{"formula": "monoclinic Cu2HgSiSe3S", "sg": "Cm", "xc": "GAM", "formation energy from the elements [eV/atom]": -0.2}
{"formula": "monoclinic AuTlSe2", "sg": "C2", "xc": "DFT-PBEsol", "average volume per atom [A^3/atom]": 27}
{"formula": "fluorite-type PtAl2", "sg": "Fm-3m", "xc": "EAM (force field)", "remark": "without LO-TO splitting", "top zone-centre optical mode [cm^-1]": 245}
{"formula": "Be2Ge2PAs3", "sg": "C2", "xc": "r²SCAN+D3(BJ)", "average volume per atom [A^3/atom]": 19}
{"formula": "orthorhombic Te2Se", "sg": "Pnnm", "xc": "GLLB-SC", "calculated lowest direct band-gap energy E_dir [eV]": 0.620}
{"formula": "trigonal ordered Rb0.5K0.5CdP", "sg": "P-3m1", "xc": "HSE12", "calculated bandgap energy [eV]": 1.3}
{"formula": "beta-molybdenum digermanide", "case": "uniaxially strained by -1.6% along [001]", "xc": "DFT-PBEsol", "remark": "without LO-TO splitting", "top zone-centre optical mode [cm^-1]": 279}
{"formula": "trigonal YGaSe3", "sg": "P3m1", "xc": "r²SCAN+D3(BJ)", "directionally averaged hole effective mass (harmonic mean) [m0]": 0.530}
{"formula": "tetragonal Mg2ScPb", "sg": "P4/mmm", "xc": "DFT (LDA)", "average volume per atom [A^3/atom]": 22}
{"formula": "CdI2-type vanadium ditelluride", "case": "applied [1-100]–[11-20] shear of +6.75%", "xc": "HSE06+D3(BJ)", "remark": "without LO-TO splitting", "top zone-centre optical mode [cm^-1]": 292}
{"formula": "NbGa3", "sg": "I4/mmm", "xc": "OFR2", "average volume per atom [A^3/atom]": 15, "experiment": "volume = 15.69 Å³/atom (diffraction)"}
{"formula": "monoclinic GaIn2B2N5", "sg": "Cm", "xc": "MACE-MPA-0 (machine-learned potential)", "formation energy from the elements [eV/atom]": -0.2}
{"formula": "tetragonal ordered Mg0.2Hg0.4Zn0.4Se", "sg": "I-4m2", "xc": "DFT (r2SCAN)", "lowest optical-branch frequency at the BZ center (negative for an imaginary mode) [cm^-1]": 12.21}
{"formula": "InRuAs", "sg": "P-62m", "case": "on the lattice of MgRuAs", "xc": "N12-SX", "calculated bandgap energy [eV]": 0.0}
{"formula": "trigonal RbKNaRhH6", "sg": "P3m1", "xc": "DFT (r2SCAN)", "ω_max(Γ) of the simulation cell [cm^-1]": 1834, "mixing energy relative to K2NaRhH6 and Rb2NaRhH6 in the P-3m1 structure [meV/atom]": 1.614}
{"formula": "tetragonal Ti2Ru3Al", "sg": "P4/mmm", "case": "+3.6% (001) biaxial strain", "xc": "DFT (r2SCAN)", "remark": "without LO-TO splitting", "top zone-centre optical mode [cm^-1]": 373}
{"formula": "cubic ZrTiMoCu", "sg": "F-43m", "xc": "rev-vdW-DF2", "D(E) averaged from about 0.2 eV below to about 0.2 eV above EF [states/eV per atom]": 0.784, "Fermi velocity averaged over the Fermi surface [10⁵ m/s]": 3.596}
{"formula": "ScAlN2", "sg": "R-3m", "xc": "LAK", "average volume per atom [A^3/atom]": 10}
{"formula": "RaMgBiH", "sg": "P3m1", "xc": "DFT (r2SCAN)", "formation energy from the elements [eV/atom]": -0.7}
{"formula": "rhombohedral FrLuSe2", "sg": "R-3m", "case": "+0.8% (10-10) biaxial strain", "xc": "PET-MAD-S 1.6 (machine-learned potential)", "average volume per atom [A^3/atom]": 33}
{"formula": "tetragonal Mo2Al3", "sg": "P4/m", "xc": "hybrid DFT (HSE06)", "average volume per atom [A^3/atom]": 15}
{"formula": "monoclinic MoSTe", "sg": "Cm", "case": "uniaxial [010] strain of +3%, laterally clamped", "xc": "rVV10", "lowest optical-branch frequency at the BZ center (negative for an imaginary mode) [cm^-1]": 74.77}
{"formula": "Sr2RuAgN", "sg": "P4/mmm", "xc": "mBEEF", "formation energy from the elements [eV/atom]": -0.4}
{"formula": "trigonal CoBi2O6", "sg": "P-31m", "case": "uniaxially strained by +2.4% along [0001]", "xc": "DFT (r2SCAN)", "calculated density [g/cm³]": 8.304}